Q: What does r2SCAN give for KSr3IrO6 in R-3c?
A: The magnetic moment is 0.0 μB/atom.

Q: What does r2SCAN give for the 99Ru Mössbauer spectrum of FeRuRhSi in #216?
A: The isomer shift against Ru metal (Ru) is -0.45 mm/s and the quadrupole coupling (Ru) is 0.00 mm/s.

Q: What does r2SCAN give for Sc2PdGe in Fm-3m?
A: The colour CIELAB (L*) is 67, the colour CIELAB (a*) is 0.00, the colour CIELAB (b*) is 2 and the colour CIELAB (C*) is 2.

Task: estimate the r2SCAN result for the 121Sb Mössbauer spectrum of Pd15Sn4Sb in #123.
Answer: isomer shift against InSb (Sb) 0.49 mm/s, quadrupole coupling (Sb) -0.69 mm/s, field gradient Vzz (Sb) 1.58 ×10²¹ V/m² and field gradient's asymmetry (Sb) 0.00

Task: estimate the r²SCAN shifted to the HSE06 gap result for BaCeNiS3 in #63.
Answer: refractive index at 589 nm (along a) 2.85, refractive index at 589 nm (along b) 3.01 and refractive index at 589 nm (along c) 3.21

Task: estimate the r2SCAN result for Pt2AgAu9 in #123.
Answer: mean Bader charge (Pt) -0.11 e, mean Bader charge (Ag) 0.30 e and mean Bader charge (Au) -0.01 e

Task: estimate the r2SCAN result for Mg8PdGa2 in #12.
Answer: permittivity at 633 nm (ε1) -20 and permittivity at 633 nm (ε2) 32

Task: estimate the r²SCAN+rVV10 result for CsLi2ErI6 in R-3.
Answer: volume 44 Å³/atom

Q: What does r2SCAN give for Pt5AgZn4 in #123?
A: The bulk modulus is 190 GPa.

Q: What does HSE06 give for C17H12ClNO5 in #2?
A: The calculated band gap is 3.7 eV.

Q: What does r²SCAN+rVV10 give for Cu3TiTe3Se in #160?
A: The absorption of a small sphere in water (400 to 700 nm) is 11 μm²/μm³ and the absorption of a small sphere in water (700 to 1350 nm) is 5.4 μm²/μm³.

Q: What does r2SCAN give for Ti6NiPt5 in #12?
A: The states at the Fermi level is 0.64 per eV per atom.

Task: estimate the r2SCAN result for double perovskite Sr2CdTeO6.
Answer: electron mass (along b) 0.38 m_e, electron mass (at 7° from the normal to the ab plane) 0.43 m_e and electron mass (at 7° from a) 0.46 m_e

Task: estimate the r²SCAN+rVV10 result for K3ReS4 in Cmc21.
Answer: hole mass (along c) 4.2 m_e, hole mass (along b) 5.7 m_e and hole mass (along a) 6.0 m_e

Task: estimate the r²SCAN+U result for Sr3CaCoO6 in #167.
Answer: other spins edge below the valence band top 0.22 eV and other spins edge above the conduction band bottom 0.08 eV

Q: What does r2SCAN give for V6FeRu in #200?
A: The elastic constant (C11) is 375 GPa, the elastic constant (C12) is 123 GPa and the elastic constant (C44) is 66.0 GPa.

Q: What does r2SCAN give for Sc2Zn3Si in #69?
A: The magnetic moment is 0.1 μB/atom.

Q: What does r2SCAN give for Th8Al4H11 in #111?
A: The plasma frequency is 1.32 eV, the rms Fermi velocity is 2.15 ×10⁵ m/s, the resistivity times mean free path is 65.2 ×10⁻¹⁶ Ω m², the lowest plasma frequency is 1.16 eV, the highest plasma frequency is 1.40 eV and the resistivity times mean free path along best axis is 57.9 ×10⁻¹⁶ Ω m².

Q: What does r²SCAN+rVV10 give for C17H16O3 in #4?
A: The nearest neighbours (C–H) is 1.08 Å, the nearest neighbours (C–O) is 1.24 Å and the nearest neighbours (C–C) is 1.35 Å.

Q: What does r2SCAN give for ScRh2Ge in #123?
A: The interband ε2 (3 eV) is 15 and the interband ε2 (5 eV) is 14.

Task: estimate the r²SCAN+rVV10 shifted to the HSE06 gap result for RbPbYO3 in #11.
Answer: refractive index at 589 nm (at 15° from a) 2.03, refractive index at 589 nm (at 18° from c) 2.12 and refractive index at 589 nm (along b) 2.15

Task: estimate the r²SCAN+rVV10 shifted to the HSE06 gap result for C30H46 in #2.
Answer: refractive index at long wavelengths 1.67, electronic permittivity 2.78, refractive index at 589 nm 1.69, birefringence at long wavelengths 0.103, birefringence at 589 nm 0.118 and Abbe number 41

Q: What does r2SCAN give for ThBeSn in P63/mmc?
A: The plasma frequency is 2.80 eV, the rms Fermi velocity is 6.13 ×10⁵ m/s, the resistivity times mean free path is 39.3 ×10⁻¹⁶ Ω m², the lowest plasma frequency is 2.57 eV, the highest plasma frequency is 2.91 eV and the resistivity times mean free path along best axis is 36.4 ×10⁻¹⁶ Ω m².

Q: What does r2SCAN give for LaNiBC in P4/nmm?
A: The electrons per atom (filled shells, La 5d) is 1.9, the band centre from the Fermi level (filled shells, La 5d) is -3.19 eV, the electrons per atom (filled shells, La 4f) is 0.2, the band centre from the Fermi level (filled shells, La 4f) is -2.10 eV, the electrons per atom (filled shells, Ni 3d) is 8.8 and the band centre from the Fermi level (filled shells, Ni 3d) is -1.93 eV.

Task: estimate the r2SCAN result for LuNb3(PO4)6 in R3.
Answer: electron density of states mass 10 m_e, effective density of conduction states at 300 K 8.2e+20 per cm³, distance to the next conduction band 0.00 eV, hole mass 24 m_e, hole density of states mass 19 m_e and effective density of valence states at 300 K 2.1e+21 per cm³

Task: estimate the r2SCAN result for the 119Sn Mössbauer spectrum of SrPtSn2 in #71.
Answer: mean isomer shift against CaSnO3 or SnO2 1.99 mm/s

Q: What does r²SCAN+rVV10 give for Ba2GaSb2 in C2/m?
A: The electrons per atom (filled shells, Ba 5p) is 6.0, the band centre from the Fermi level (filled shells, Ba 5p) is -13.88 eV, the electrons per atom (filled shells, Ga 4s) is 1.3, the band centre from the Fermi level (filled shells, Ga 4s) is -6.72 eV, the electrons per atom (filled shells, Ga 4p) is 2.4 and the electrons per atom (filled shells, Sb 5s) is 1.7.

Task: estimate the r2SCAN result for Mo3Al2Si4 in #5.
Answer: formation energy -0.4 eV/atom

Experiment gives SrFeO3 (Pm-3m) a saturation moment per atom of 0.7 μB (in a saturating field, 4 K, pulsed-field magnetization along [111]).
Task: estimate the r²SCAN+U result for SrFeO3 in C2/m.
Answer: magnetic moment 0.0 μB/atom

Task: estimate the r²SCAN shifted to the HSE06 gap result for Y3CmS6 in P21/m.
Answer: refractive index at 589 nm (at 4° from a) 2.67, refractive index at 589 nm (along b) 2.70 and refractive index at 589 nm (nearly perpendicular to the ab plane) 2.70

Q: What does r2SCAN give for NiRh3 in #123?
A: The states at the Fermi level per eV per atom of its element (Ni 3d) is 1.29 and the states at the Fermi level per eV per atom of its element (Rh 4d) is 1.10.

Q: What does r²SCAN+rVV10 give for KBa3US6 in #167?
A: The calculated band gap is 1.5 eV.